| crystal | symmetry | case | functional | remark | result | measured |
|---|---|---|---|---|---|---|
| Al$_2$Cu$_3$RhHf$_2$ | P3m1 | - | HSE06 | - | density of states within about 0.2 eV of the Fermi level 0.410 states/eV per atom | - |
| PtPdAgIn | Pmmm | - | optB86b-vdW | - | density of states within about 0.2 eV of the Fermi level 0.209 states/eV per atom | - |
| Zn$_2$CdNi$_2$Se$_5$ | I$\bar{4}$m2 | - | PBEsol | - | density of states within about 0.2 eV of the Fermi level 0.557 states/eV per atom | - |
| Ca2Ni3PdGe2P2 | C2 | - | r2SCAN | - | density of states within about 0.2 eV of the Fermi level 0.521 states/eV per atom | - |
| PbCuAg$_2$Se$_4$ | I$\bar{4}$ | - | GAM | - | density of states within about 0.2 eV of the Fermi level 0.599 states/eV per atom | - |
| Ni2PdSn2 | P3m1 | - | LDA | - | density of states within about 0.2 eV of the Fermi level 0.459 states/eV per atom | - |
| Fe2CoGe | P4/mmm | - | PBEsol+SOC | - | density of states within about 0.2 eV of the Fermi level 0.877 states/eV per atom; largest spin moment on one atom 2.211 μB; largest orbital moment on one atom, in size 0.052 μB | - |
| SrMnGe | P4/nmm | - | HSE06 | - | density of states within about 0.2 eV of the Fermi level 0.359 states/eV per atom; spin polarisation near the Fermi level 10.62 %; largest spin moment on one atom 3.941 μB | ordered moment 3.29 μB (powder, for Mn, neutron diffraction) |
| Pd$_2$PtFeMn$_2$ | P4mm | uniaxial [110] strain of +1.5% | PBEsol | not the ground state | density of states within about 0.2 eV of the Fermi level 0.603 states/eV per atom; spin polarisation near the Fermi level -49.40 %; largest spin moment on one atom 3.807 μB; energy relative to the unstrained cell 1.392 meV/atom; uniaxial stress, positive in tension 2.181 GPa | - |
| GaNiZr | P$\bar{6}$2m | at the lattice parameters of TiNiGa | SCAN | - | density of states within about 0.2 eV of the Fermi level 0.449 states/eV per atom | - |
| Cu4Ag3Sn3 | P3m1 | -4.5% biaxial strain in the (0001) plane, other dimensions held | r2SCAN | - | density of states within about 0.2 eV of the Fermi level 0.331 states/eV per atom; energy relative to the unstrained cell 52.03 meV/atom; mean in-plane stress, positive in tension -10.82 GPa | - |
| SnLi$_3$ | Fm$\bar{3}$m | - | r2SCAN | - | density of states within about 0.2 eV of the Fermi level 0.322 states/eV per atom; mean Fermi velocity 8.323 10⁵ m/s | - |
| SnAg$_4$Sb | P4mm | - | PBEsol | - | density of states within about 0.2 eV of the Fermi level 0.284 states/eV per atom; shear modulus (Hill average) 14.00 GPa; Young's modulus (Hill average) 39.91 GPa; elastic constant C11 110.2 GPa; elastic constant C12 73.19 GPa; elastic constant C13 72.98 GPa | - |
| Zr3Se2 | I4/mmm | at 4.5 GPa | r²SCAN+D3(BJ) | - | density of states within about 0.2 eV of the Fermi level 0.364 states/eV per atom | - |
| AuAgIr$_8$ | P2/m | - | BLYP | - | density of states within about 0.2 eV of the Fermi level 0.936 states/eV per atom | - |
| PrKS$_2$ | R$\bar{3}$m | - | PBEsol | doubtful: the cells may be in different spin or electronic states, so their differences needn't come from the stated change | density of states within about 0.2 eV of the Fermi level 2.058 states/eV per atom; mean Fermi velocity 0.432 10⁵ m/s | - |